DFT results

Calculations on Ra2Sr(O2)3 [C2/m] with HSE yield a calculated least direct gap of 4.04 eV, a calculated band gap with spin-orbit coupling of 4.04 eV, a density of 7.03 g/cm³ and an energy above competing phases of 27 meV/atom.
Calculations on monoclinic P₂NH₃F₂ [Cc, monoclinic] with r2SCAN+D3 yield a calculated least direct gap of 3.95 eV.
Calculations on RbNbO3 [P-1] with GGA-PBE yield a calculated least direct gap of 3.48 eV.
In the lab, CoCl2 (R-3m) shows an optical gap of 3.35 eV (single crystal, charge-transfer absorption edge). Calculations on CdCl2-type CoCl₂ with HSE yield a calculated least direct gap of 4.18 eV.